Computed values

crystal  space group  case  method  remark  result  lab value
HfWIr₂O₈  Pmmm  -  r2SCAN+rVV10  -  density of states within about 0.4 eV of the Fermi energy 0.392 states/eV per atom  -
HfSn₃O₈  C222  nitrogen-on-oxygen substitution (site 3 of 3), 12.5% N-doped  LDA  -  net spin magnetization integrated over the cell 1 μB; highest spin moment of any atom 0.573 μB  -
Ga₃AsSb₂  I4̄m2  -  PET-OMat-S+D3(BJ) (machine-learned potential)  -  formation energy per atom -0.13 eV per atom  -
Zn₇CdS₂Se₂Te₄  Pm  -  PBE  doubtful: it includes the strain energy of another functional's geometry  excess enthalpy over a mechanical mixture of R3m Cd₄SSeTe₂ and R3m Zn₄SSeTe₂ 6.495 meV atom⁻¹  -
Ti₄AlC₂Sb  P6̄m2  gallium-on-aluminum substitution, 1-in-4 replacement  PBE  doubtful: it includes the strain energy of another functional's geometry  ΔE_sub -0.20 eV  -
Co₄AgPd₃  R3̄m  -  MACE-MPA-0 (machine-learned potential)  -  C44 65.39 GPa; frequency of the highest optical mode at Γ in the computed cell 241.9 cm⁻¹; excess enthalpy over a mechanical mixture of R3̄m CoAg and R3̄m CoPd 18.13 meV atom⁻¹; Voigt-Reuss-Hill Poisson ratio ν_VRH 0.311; polycrystalline longitudinal sound velocity 5.072 km/s; shear sound speed (polycrystalline) 2.658 km/s  -
HfTiSi2  P21/m  -  PET-MAD-S 1.6 (machine-learned potential)  -  formation energy per atom -0.81 eV per atom  -
MnCoAl₂(1 1 0)  P4/mmm  7.9 Å thick film  PBEsol  -  E_surf 2.33 J/m²  -
Ge₃Si₂C₃  P3m1  neutral carbon vacancy defect (site 1 of 3), 32-atom supercell, referenced to the pure elements  PBE  -  formation energy E_f 0.23 eV  -
PbSnGeTe₄  R3m  nanosheet, 1-layer-thick film  rev-vdW-DF2  -  mean nearest-neighbour distance 2.967 angstrom; thickness t measured between outermost atomic centres 11.33 angstrom; a 4.233 angstrom  -
HfZrTi6N8  P2/m  -  r2SCAN  -  V/N 10.1 Å3/atom  -
Mo₂S₃Se  Pm  nanosheet, thickness of 2 layers  HSE06@PBE  doubtful  conduction band minimum below the vacuum level 4.40 eV  -
Pb₃S₂Se(0 0 1)  Immm  6.3 Å thick film  LDA  -  work function Φ 4.24 eV  -
antifluorite dimagnesium germanide  Fm3̄m  neutral magnesium vacancy defect, supercell of 24 atoms  LDA  -  net spin magnetization integrated over the cell 0.000 μB; highest spin moment of any atom 0.000 μB  -
WMoS₂Se₂  P3m1  iodine-on-selenium substitution (site 1 of 4), 1-in-12 replacement  PBE+D3(BJ)  -  a 3.214 angstrom; lattice parameter c 25.12 angstrom; average bond length at the dopant site (3 nearest neighbors) 2.751 angstrom; volumetric strain based on volume per atom 1.035 %  -
ZnGeCSe  R3m  -  PBE  -  a 3.526 angstrom; lattice parameter c 18.88 angstrom  -
Sr₄Zr₃TiO₁₂  Im3̄m  -  SevenNet-0+D3(BJ) (machine-learned potential)  doubtful: the cell and its end members may not have kept one structure  excess enthalpy over a mechanical mixture of Pm3̄m SrTiO₃ and Pm3̄m SrZrO₃ 14.12 meV atom⁻¹  -
Hf₂Zr₂Si₄Se₃S  I4mm  -  PBE  -  theoretical bandgap 0.00 eV  -
SnTi2O6  C2  neutral Li interstitial, 36-atom cell  PBEsol  -  max. displacement of host atoms 0.524 angstrom  -
In₂TeSe  R3m  -  PBE+D4  doubtful: the gap is so narrow that the bands may be crossed or inverted  theoretical bandgap 0.04 eV  -
MgZn₂Te₃(112̄0)  P3m1  6.7 Å thick film  PBE  -  VBM depth below vacuum 5.39 eV  -
Si₃GeO₈  P3m1  -  LDA  doubtful: the cell and its end members may not have kept one structure  excess enthalpy over a mechanical mixture of P63/mmc SiO₂ and P63/mmc GeO₂ 13.67 meV atom⁻¹  -
Al3GaO6  Cm  neutral O vacancy (site 2 of 6), 30-atom cell  r2SCAN  -  theoretical largest spacing between adjacent energy levels near the Fermi level 3.557 eV; theoretical occupied-unoccupied gap 3.557 eV  Al3GaO6 (alloy, R-3c): band gap 7.88 eV (film, XPS energy-loss onset)
Ni₃In₂Sb₂(0 0 1)  C2/m  5.1 Å thick film  WC  -  density of states within about 0.2 eV of the Fermi energy 0.616 states/eV per atom  -
Pd2BC2  I4/mmm  -  PBE  -  density of states within about 0.2 eV of the Fermi energy 0.350 states/eV per atom  -
BaH2  Fm-3m  Sr substituting for Ba, 1 in 16  rSCAN  doubtful: it includes the strain energy of another functional's geometry  ΔE_sub -0.07 eV  -
beta-TaNO(0 0 1)  P2₁/c  10.3 Å thick film  PBE0@PBE  -  conduction band minimum below the vacuum level 4.23 eV  -
Cd₂InVAs₄  I4̄  gold-on-cadmium substitution (site 2 of 2), 1-in-8 replacement  PET-OMat-S (machine-learned potential)  -  ΔE_sub 0.73 eV  -
sodium tetrathiophosphate  -  slab model of the (001) surface, thickness: approx. 14 Å, indexing: ordered cell  PBE  -  VBM depth below vacuum 5.81 eV  -
NiZrP₂(1 0 0)  P4/nmm  5.4 Å thick film  PBE  -  mean nearest-neighbour distance 2.385 angstrom; slab thickness between the outermost nuclei 3.788 angstrom; shortest interatomic distance 2.164 angstrom  -
MgCd₃HgTe₅  Imm2  -  HSEsol  -  theoretical largest spacing between adjacent energy levels near the Fermi level 1.164 eV; theoretical occupied-unoccupied gap 1.164 eV  -
PtAl(1 1 0)  P4/mmm  4.5 Å thick film  LDA  doubtful: it includes the strain energy of another functional's geometry  E_surf 1.46 J/m²  -